δ-Ni5Ga3, +2% uniaxial strain along [100] by GGA-PBE => mean atomic volume 12.0 Å^3/atom [experimental value: unstrained Ni5Ga3 (Cmmm): volume = 11.92 Å³/atom (diffraction)]
ZrSSe (P3m1, #156) by PBE+D3(BJ) => mean atomic volume 23.3 Å^3/atom
La2YScO6 (Pm) by GGA-PBE => mean atomic volume 16.9 Å^3/atom
hexagonal Ni2In by MACE-MPA-0 (machine-learned potential) => mean atomic volume 14.1 Å^3/atom [experimental value: volume = 13.56 Å³/atom (diffraction)]